Calculated properties

1. InAu3Sn (space group Pmmn): PET-OMat-S (machine-learned potential) lowest zone-center optical phonon frequency (negative if imaginary) 29.19 cm⁻¹
2. monoclinic Ga₃S₂Se (space group #8): rVV10 average volume per atom 23.6 Å3/atom
3. monoclinic As₂InK₂Na (space group #15), P substituting for As (P_{As}), 1 of 8 replaced: AM05 (remark: doubtful: it includes the strain energy of another functional's geometry) substitution energy 0.19 eV
4. orthorhombic La₄SSe₅ (space group #71): mBEEF (remark: doubtful: it includes the strain energy of another functional's geometry) enthalpy of formation -2.21 eV per atom
5. tetragonal Al₅Cu₂ (110) (space group #139), film thickness 9.9 Å: HSEsol (remark: doubtful: it includes the strain energy of another functional's geometry) γ_surf 1.22 J/m2
6. monoclinic C₄CrHf₄Ti (space group #12), neutral missing C atom (v_{C}) (next to 1 Cr, 3 Hf and 2 Ti), 30-atom supercell: DFT (r2SCAN) density of states within about 0.4 eV of the Fermi energy 0.611 states/eV per atom
7. Ba3Cu4P4 (space group P-3m1), B substituting for P (3-fold site), 1 in 12: DFT (r2SCAN) substitution energy 4.10 eV
8. hexagonal NiPV (space group #189), neutral missing Ni atom (Va_{Ni}), 27-atom cell, chemical potentials of the pure elements: hybrid DFT (HSE06) (remark: doubtful: it includes the strain energy of another functional's geometry) ΔEf 1.51 eV
9. cubic N₈Si₅Sn (space group #216): RPA@r²SCAN mixing enthalpy with respect to Fd3̄m Si₃N₄ and Fd3̄m Sn₃N₄ 81.63 meV atom⁻¹
10. HfSn2S3Se3, neutral Sn-on-S antisite (next to 3 Sn) in a sheet, 27-atom cell: HISS theoretical largest energy gap near the Fermi level 0.952 eV, theoretical gap between the highest occupied and lowest unoccupied levels 0.952 eV
11. orthorhombic Ga₄InN₅ (space group #44), Si substituting for N (Si_{N}) (next to 2 Ga and 2 In), 1 of 15 replaced: hybrid DFT (HSE06) substitution energy 4.64 eV
12. WReS3Se, sheet: DFT (r2SCAN) unit-cell edge length a 3.177 Å, b 5.624 Å, average nearest-neighbor distance ⟨dNN⟩ 2.406 Å, vertical distance between the top and bottom atoms 3.262 Å, average distance from Re to its 6 nearest neighbors 2.436 Å
13. CoFePdNi (space group P2/m): DFT (PBEsol) total magnetic moment per atom 1.39 μB per atom; vs observed: CoFePdNi (alloy, Fm-3m): saturation moment per atom = 1.453 μB (50 K, isothermal magnetization)
14. Sr2Bi2O2Te3 (space group C2/m), neutral Te vacancy (4-fold site), 27-atom cell: BEEF-vdW theoretical largest energy gap near the Fermi level 0.766 eV, theoretical gap between the highest occupied and lowest unoccupied levels 0.766 eV
15. trigonal Co₂CuTi₃ (101̄0) (space group #164), film thickness 10.9 Å: BEEF-vdW (remark: doubtful: it includes the strain energy of another functional's geometry) γ_surf 2.19 J/m2
16. hexagonal C₂GaSiTi₄ (space group #187), neutral Si antisite on the C site (Si_{C}), 32-atom supercell: DFT (PBEsol) density of states within about 0.4 eV of the Fermi energy 0.390 states/eV per atom